First-principles data

AlGa2N3 in Cm / PBEsol / ρ: 5.213 g/cm³ / average nearest-neighbor distance: 1.912 Å / cell length a: 5.458 Å / b lattice parameter: 9.455 Å / lattice constant c: 5.458 Å / ∠(a, c) of the conventional cell: 109.5 degrees
Ca3PCl3 in Pm-3m, no. 221, under +2.4% shear between [110] and [001] / PBEsol / total (electronic + ionic) dielectric constant: 10.4
PbCdS2O6 in Pm, no. 6 / PBEsol / formation enthalpy: -1.30 eV/atom
Ti5Nb in Pmm2 / PBEsol / DOS within ~0.2 eV of E_F: 1.196 states/eV per atom
W2MoSi6 in C222, no. 21, at 2.5 GPa / PBEsol / cell length a: 4.559 Å / b lattice parameter: 7.905 Å / lattice constant c: 6.570 Å / ρ: 8.866 g/cm³ / average nearest-neighbor distance: 2.547 Å / shortest bond length from W to its first coordination sphere: 2.563 Å
β-LiAlO2, in the LiGaO2 lattice / r2SCAN0 / theoretical E_gap: 7.58 eV
In8P3As5 in Pm / PET-OMat-S+D3(BJ) (machine-learned potential) / elastic-constant Debye temperature T_D: 249.4 K
Cs2PtC2 in P-3m1, no. 164, +3% uniaxial strain parallel to [0001] / PET-OMat-S (machine-learned potential) / strain energy: 20.81 meV atom⁻¹ / uniaxial tensile stress (negative in compression): 6.951 GPa
ScInO3 in Cc, no. 9 / PBEsol / theoretical E_g (direct): 2.446 eV
InGa2Al2N5 in R3m, +1.5% uniaxial strain along [1-100] / PBEsol / harmonic average of the effective mass of holes over crystal directions: 0.608 m_0 / strain energy: 1.998 meV atom⁻¹ / uniaxial tensile stress (negative in compression): 3.742 GPa
In4AlP5 in R3m, no. 160 / vdW-DF-cx / harmonic average of the effective mass of holes over crystal directions: 0.192 m_0
c-BN, biaxial ε_∥ = -1%, (001) plane / GFN1-xTB (tight binding) / volume: 5.8 Å3/atom [lab value: unstrained BN (F-43m): volume = 5.91 Å³/atom (diffraction)]